First-principles data

- B-Ta2O5, (001) in-plane biaxial strain of +1.2%: PBEsol volume per atom 12.2 A^3/atom [experiment: unstrained Ta2O5 (Pmmm): volume 12.73 Å³/atom (diffraction)]
- ZrMnSi2 in Pmn21: PET-OMat-S (machine-learned potential) (remark: without LO-TO splitting) top zone-centre optical mode 415 1/cm